First-principles data

Compound & Symmetry & System & Theory & Remark & Result & measured \\
\hline
Al$_3$Ga$_4$P$_3$As$_4$ & R3m & neutral interstitial P, supercell of 42 atoms & r²SCAN & - & largest shift of a host atom 1.078 Å & - \\
AgTiZr(100) & P4/nmm & 10.4 Å thick film & r²SCAN & - & density of states within about 0.2 eV of the Fermi level 1.135 states/eV per atom & - \\
GaY$_8$Se$_4$S$_3$ & R$\bar{3}$m & - & r2SCAN+D3(BJ) & - & formation energy -2.07 eV per atom & - \\
AgW & Cmme & - & LDA & doubtful: it includes the strain energy of another functional's geometry & formation energy 0.33 eV per atom & - \\
cubic Hf3N4 & I-43d & - & r²SCAN & - & lattice constant a 6.684 Å & a = 6.701 Å (powder X-ray diffraction) \\
Zn$_4$CuIr$_3$(100) & I4/mmm & 4.2 Å thick film & r²SCAN & - & computed band gap 0.00 eV & - \\
Sn$_2$NiAuBa & - & (100)-oriented slab, around 9 Å in thickness, indices relative to the ordered structure's axes, outermost Sn exchanged for In & HSE12s & - & density of states within about 0.2 eV of the Fermi level 0.488 states/eV per atom & - \\
Al6AsSb5 & Cm & P substituting for Sb (site 4 of 5), 1 in 30 & optPBE-vdW & doubtful: it includes the strain energy of another functional's geometry & substitution energy -0.74 eV & - \\